Calculated properties

BaZn2GeSi [I4mm] / DFT-r2SCAN / atomic volume 21 Å³ per atom
HgGa2Se2 [P-6m2] / r2SCAN+rVV10 / atomic volume 26 Å³ per atom
Cs2UO4 [I4/mmm] / r2SCAN+rVV10 / atomic volume 20 Å³ per atom
NaLuHg2O4 [Pmma] / DFT-r2SCAN / atomic volume 16 Å³ per atom
HgICl [Cm] / rev-vdW-DF2 / atomic volume 35 Å³ per atom
LuSi2 [P6/mmm] / r2SCAN+rVV10 / atomic volume 18 Å³ per atom; vs experiment: volume = 16.44 Å³/atom (diffraction)
MgZrS2 [P4/mmm] / DFT-r2SCAN / atomic volume 18 Å³ per atom
CuThNTe [P4/nmm] / DFT-r2SCAN / atomic volume 20 Å³ per atom
Y3Pd8Sb4 [Fm-3m] / DFT-r2SCAN / atomic volume 19 Å³ per atom
beta-Ge3N4 / DFT-r2SCAN / atomic volume 12 Å³ per atom
Mn2PtZn [I4/mmm] / DFT-r2SCAN / atomic volume 15 Å³ per atom
Heusler HoPd2In / DFT-r2SCAN / atomic volume 19 Å³ per atom
Sr4Cu3Hg [P-6m2] / DFT-r2SCAN / atomic volume 33 Å³ per atom
LaMgSnH [P-6m2] / DFT-r2SCAN / atomic volume 21 Å³ per atom
AuPbBi [P4/nmm] / DFT-r2SCAN / atomic volume 29 Å³ per atom
SrLaNi3As3O [P4/nmm] / DFT-r2SCAN / atomic volume 18 Å³ per atom
CdGaSbTe [R3m] / r2SCAN+rVV10 / atomic volume 31 Å³ per atom
SrCaAl4Se8 [P422] / DFT-r2SCAN / atomic volume 26 Å³ per atom
NaAlF4 [Cmcm] / r2SCAN+rVV10 / atomic volume 12 Å³ per atom; vs experiment: volume = 11.84 Å³/atom (diffraction)
anti-Ruddlesden–Popper Ba4As2O / r2SCAN+rVV10 / atomic volume 32 Å³ per atom
Tl2ZnBr4 [Pnma] / r2SCAN+rVV10 / atomic volume 32 Å³ per atom
K2LiCrF6 [Fm-3m] / r2SCAN+U / atomic volume 13 Å³ per atom
PtPb4 [P4/nbm] / r2SCAN+rVV10 / atomic volume 27 Å³ per atom; vs experiment: volume = 26.55 Å³/atom (diffraction)
KSnO2F [P4/mmm] / DFT-r2SCAN / atomic volume 14 Å³ per atom
PdGeSb [P2_13] / DFT-r2SCAN / atomic volume 21 Å³ per atom
LaBi2O4Cl [P4/mmm] / DFT-r2SCAN / atomic volume 18 Å³ per atom
MoSeS [P-6m2] / HSE06+D3 / atomic volume 19 Å³ per atom
monoclinic ZrO2 [P2_1/c] / DFT-r2SCAN / atomic volume 12 Å³ per atom; vs experiment: volume = 11.70 Å³/atom (diffraction)
K2SnSe3 [Cmce] / r2SCAN+rVV10 / atomic volume 29 Å³ per atom
GaGe2Br4F3 [P-6m2] / rev-vdW-DF2 / atomic volume 24 Å³ per atom
scheelite LuVO4 / r2SCAN+rVV10 / atomic volume 11 Å³ per atom; vs experiment: LuVO4 (I41/amd): volume = 12.80 Å³/atom (298 K, diffraction)
Cs3Ge3BrCl8 [Cm] / r2SCAN+rVV10 / atomic volume 31 Å³ per atom